First-principles data

Task: estimate the PET-OMat-S (machine-learned potential) result for triclinic HgAgNaGeSSe$_3$ (space group P1, #1) (-1% biaxial strain in the (010) plane).
Answer: mean atomic volume 27.4 A^3/atom

Q: What does rVV10 give for rhombohedral Sn$_2$STe (space group R-3m, #166) (at 2 GPa) (remark: without LO-TO splitting)?
A: The highest Γ-point phonon frequency is 162 cm-1.

Q: What does HSEsol give for tetragonal Al$_2$AgLiSe$_4$ (space group I-4, #82)?
A: The calculated VBM–CBM gap is 3.13 eV.

Task: estimate the GGA-PBEsol result for tetragonal MgTl$_2$SiS$_4$ (space group I-42m, #121).
Answer: calculated VBM–CBM gap 0.72 eV

Task: estimate the r²SCAN result for AgS2 (space group Pa-3) (remark: without LO-TO splitting).
Answer: highest Γ-point phonon frequency 555 cm-1

Task: estimate the GAM result for rhombohedral B$_7$P$_2$As$_3$Sb$_2$ (space group R3m, #160).
Answer: ΔE$_f$ 0.20 eV/atom

Q: What does SOGGA11 give for trigonal Ni$_9$Pt$_2$Mn (space group P-3m1, #164)?
A: The mean density of states in a window of roughly ±0.4 eV centred on E$_F$ is 1.485 states/eV per atom, the spin polarization near E$_F$ is -41.58 %, the highest spin moment of any atom is 3.531 Bohr magnetons and the ΔE$_{mix}$ vs. Pm-3m MnNi$_3$ and Pm-3m PtNi$_3$ is -1.513 meV per atom.

Q: What does r²SCAN give for trigonal V$_2$ZrTiN$_4$ (space group P3m1, #156) (on the lattice of TiNbV2N4)?
A: The ⟨d$_{NN}$⟩ is 1.969 angstrom and the mean bond length between the Zr site and its 5 nearest neighbours is 2.081 angstrom.

Task: estimate the r²SCAN result for hexagonal InZnTi$_4$N$_2$ (space group P-6m2, #187) (-2% uniaxial strain along [1-100]).
Answer: mean transverse strain ε$_{trans}$ 0.437 %

Task: estimate the GGA-PBEsol result for cubic ScSr$_2$PO$_6$ (space group Fm-3m, #225).
Answer: incompressibility 184 GPa

Q: What does HSE12 give for orthorhombic InTi$_2$Hf$_2$ (space group Immm, #71)?
A: The mean atomic volume is 20.2 A^3/atom.

Q: What does SevenNet-l3i5 (machine-learned potential) give for RuCo3 (space group R-3m)?
A: The minimum optical phonon frequency ω$_{min}$ at the Γ point (imaginary modes negative) is 70.35 cm-1.

Q: What does PET-OMAD-S (machine-learned potential) give for Sr2PtZn (space group P4/mmm)?
A: The Hill-averaged shear modulus G$_H$ is 23.04 GPa, the isotropic Young's modulus in the Voigt–Reuss–Hill (VRH) scheme is 58.29 GPa, the ΔE relative to R3m is 160.1 meV per atom, the Poisson's ratio from the Hill-averaged bulk and shear moduli is 0.265, the longitudinal acoustic velocity (polycrystalline average) is 3.195 km s⁻¹ and the transverse acoustic velocity v$_T$ in polycrystalline form is 1.807 km s⁻¹.

Q: What does PET-MAD-S 1.6 (machine-learned potential) give for rhombohedral BiKSeTe (space group R3m, #160)?
A: The mean atomic volume is 33.9 A^3/atom.

Q: What does r²SCAN give for tetragonal ZnRu$_2$V (space group P4/mmm, #123) (at 8 GPa)?
A: The lattice parameter along the a axis is 2.962 angstrom, the unit cell dimension c is 5.875 angstrom, the mass per unit volume is 10.26 g/cc, the ⟨d$_{NN}$⟩ is 2.548 angstrom, the shortest Ru–neighbor distance in the first coordination shell is 2.538 angstrom and the maximum first-shell Ru–neighbour separation r$_{max}$ is 3.010 angstrom.

Task: estimate the r²SCAN result for orthorhombic Os$_2$YLaGe$_2$Si$_4$ (space group Amm2, #38).
Answer: mean density of states in a window of roughly ±0.2 eV centred on E$_F$ 0.362 states/eV per atom

Q: What does SG4 give for monoclinic ZnSr$_2$TeO$_6$ (space group C2/m, #12) (remark: doubtful)?
A: The hole effective mass (harmonic mean over directions) is 1.238 m_0.

Q: What does r²SCAN give for Zn3In2O6 (space group R3m) (remark: without LO-TO splitting)?
A: The highest Γ-point phonon frequency is 714 cm-1.

Q: What does GGA-PBEsol give for orthorhombic HgMgS$_2$ (space group Pmn2$_1$, #31)?
A: The mean atomic volume is 21.9 A^3/atom.

Q: What does PET-OMAD-S (machine-learned potential) give for Ga3Al5As4Sb4 (space group R3m)?
A: The C$_{44}$ is 27.47 GPa, the Poisson's ratio from the Hill-averaged bulk and shear moduli is 0.270, the Vickers hardness H$_V$ from an empirical formula is 4.548 GPa, the longitudinal acoustic velocity (polycrystalline average) is 4.590 km s⁻¹, the transverse acoustic velocity v$_T$ in polycrystalline form is 2.575 km s⁻¹ and the Debye characteristic temperature from elastic data is 288.6 K.

Task: estimate the GGA-PBEsol result for rhombohedral InSc$_2$BN$_4$ (space group R3m, #160).
Answer: mean atomic volume 10.1 A^3/atom

Q: What does r²SCAN give for L12 FeNi$_3$ (space group Pm-3m, #221)?
A: The mean atomic volume is 10.8 A^3/atom.
Experimentally, it has a volume of 11.14 Å³/atom (diffraction).

Task: estimate the PET-OMAD-S (machine-learned potential) result for rhombohedral Ge$_4$P$_5$N$_3$ (space group R3, #146) (remark: doubtful: the cell and its end members may not have kept one structure).
Answer: ΔE$_{mix}$ vs. Pa-3 GeN$_2$ and Pa-3 GeP$_2$ 132.7 meV per atom

Q: What does MACE-MPA-0 (machine-learned potential) give for tetragonal InRh$_2$Fe (space group P4/mmm, #123) (-3% uniaxial strain along [100]) (remark: without LO-TO splitting)?
A: The highest Γ-point phonon frequency is 206 cm-1.

Q: What does vdW-DF-cx give for tetragonal KCsH$_2$I$_4$ (space group I422, #97)?
A: The hole effective mass (harmonic mean over directions) is 0.853 m_0, the Hill-averaged shear modulus G$_H$ is 3.15 GPa, the isotropic Young's modulus in the Voigt–Reuss–Hill (VRH) scheme is 8.66 GPa, the C$_{11}$ is 20.13 GPa and the C$_{12}$ is 12.12 GPa.

Task: estimate the GGA-PBEsol result for orthorhombic MoScN$_3$ (space group Ama2, #40) (remark: doubtful).
Answer: ε$_s$ 33.9

Q: What does HSE give for rhombohedral CrMgF$_6$ (space group R-3, #148)?
A: The mean atomic volume is 12.9 A^3/atom.
In experiments on it, the volume is 12.29 Å³/atom (diffraction).

Q: What does HSE give for trigonal Rb$_3$Cl$_2$Br (space group P-3m1, #164)?
A: The calculated VBM–CBM gap is 5.62 eV.

Q: What does r²SCAN give for cubic perovskite lithium barium fluoride?
A: The ΔE$_f$ is -3.84 eV/atom.

Q: What does GGA-PBEsol give for monoclinic In$_2$AlTi$_6$N$_3$ (space group C2/m, #12)?
A: The calculated VBM–CBM gap is 0.00 eV.

Task: estimate the vdW-DF3-opt1 result for tetragonal Ga$_3$CuAs$_2$Se$_2$ (space group P-4m2, #115).
Answer: mean atomic volume 22.3 A^3/atom

Q: What does PET-OMat-S (machine-learned potential) give for rhombohedral BiLi$_2$Na (space group R3m, #160)?
A: The ΔE$_f$ is -0.42 eV/atom.